r2SCAN+U+rVV10 predicts that LiTl2VCl6 (C2/m) has an average volume per atom of 24 Å³/atom.

DFT-r2SCAN predicts that Sr2IrCuIn4 (Amm2) has an average volume per atom of 24 Å³/atom.

r2SCAN+U+rVV10 predicts that FrCoCl3 (P6_3/mmc) has an average volume per atom of 27 Å³/atom.

r2SCAN+rVV10 gives AlC3NS2Cl5 (P-1) an average volume per atom of 22 Å³/atom. When AlC3NS2Cl5 (P-1) is measured, the volume is 22.63 Å³/atom (293 K, diffraction).

DFT-r2SCAN gives Hf6IrN4 (Cmcm) an average volume per atom of 14 Å³/atom.

DFT-r2SCAN gives Th2H2Se3 (Immm) an average volume per atom of 20 Å³/atom.

DFT-r2SCAN gives CaRhPdSn2 (P4/nmm) an average volume per atom of 22 Å³/atom.

DFT-r2SCAN gives LaRuAl (Pnma) an average volume per atom of 21 Å³/atom.

DFT-r2SCAN gives BaCaMg2Rh (P4/mmm) an average volume per atom of 30 Å³/atom.

DFT-r2SCAN predicts that ordered Ba0.05Sr0.2Ca0.75 (P4/mmm) has an average volume per atom of 47 Å³/atom.

DFT-r2SCAN gives TaZn2Ga4 (I4/mmm) an average volume per atom of 17 Å³/atom.

r2SCAN+rVV10 predicts that K2LiPSe4 (Fddd) has an average volume per atom of 29 Å³/atom.